Computed values

| compound | space group | case | method | remark | result | experimental value |
|---|---|---|---|---|---|---|
| FrCsAt2 | No. 123 | +1.6% biaxial strain in the (001) plane | PBEsol | - | strain energy per atom 1.942 meV per atom; average in-plane stress (tensile positive) 0.381 GPa | - |
| Li6YLuAs4 | No. 12 | +3% biaxial strain in the (100) plane | HSE06 | - | calculated lowest direct bandgap 0.665 eV; strain energy per atom 13.80 meV per atom; average in-plane stress (tensile positive) 4.085 GPa | - |
| Ga2Al2AsSb3 | No. 156 | - | optPBE-vdW | - | E_f -0.20 eV/atom | - |
| AlLaSn | No. 194 | - | PBEsol+SOC | doubtful | density of states within about 0.2 eV of the Fermi energy 0.264 states/eV per atom | - |
| ScNb2Mn3 | No. 123 | at 2 GPa | HSE06 | doubtful: the run may have ended in a false, metastable or unconverged electronic or spin state | average volume per atom 15.6 Å3/atom | - |
| Ti2Rh4SiGe | Cmmm | +1.5% biaxial strain in the (001) plane, other dimensions held | OFR2 | - | density of states within about 0.2 eV of the Fermi energy 0.375 states/eV per atom; strain energy per atom 10.23 meV per atom; average in-plane stress (tensile positive) 7.818 GPa | - |
| L21 MnCo2Al | - | - | CHGNet 0.3.0 (machine-learned potential) | - | average volume per atom 11.6 Å3/atom | - |
| Zr4S7Te | R3m | - | HISS | - | average volume per atom 24.8 Å3/atom | - |
| Ra2YMoO6 | No. 225 | +0.75% biaxial strain in the (001) plane | GAM | - | density of states within about 0.2 eV of the Fermi energy 0.465 states/eV per atom; strain energy per atom 1.104 meV per atom; average in-plane stress (tensile positive) 1.818 GPa | - |
| SrO2 | No. 71 | at 7.5 GPa | PBEsol | - | average volume per atom 13.9 Å3/atom | SrO2 (I4/mmm) at ambient pressure: volume 13.76 Å³/atom (diffraction) |
| Fe2Ni3Pt | No. 123 | - | HSEsol | doubtful: it relaxed to a cell whose proportions differ from the given one's by over 8% | calculated electronic band gap 0.00 eV | - |
| TiS | No. 187 | - | PBEsol | - | density of states within about 0.2 eV of the Fermi energy 0.189 states/eV per atom; Fermi-surface average of v_F 2.224 10⁵ m/s | - |
| VSi | Pnma | - | HSE06 | - | density of states within about 0.2 eV of the Fermi energy 0.512 states/eV per atom | - |
| ZrAgAu | No. 107 | - | HSE06 | - | calculated electronic band gap 0.00 eV | - |
| Cs2YbCl4 | No. 139 | at 4.5 GPa | HSE06+BSE | doubtful: the result may have an error that comes from the set-up or the analysis | E_X (lowest bright state) 2.150 eV | - |
| Ir | No. 166 | - | GFN1-xTB (tight binding) | without LO-TO splitting | highest optical phonon frequency at Γ 124 cm^-1 | - |